Task: estimate the LDA result for nickelous oxide (Fm-3m, No. 225) (remark: not the ground state).
Answer: theoretical band gap 0.00 eV
In experiments on it, the optical gap is 3.8 eV (at an unstated temperature, by optical reflectance).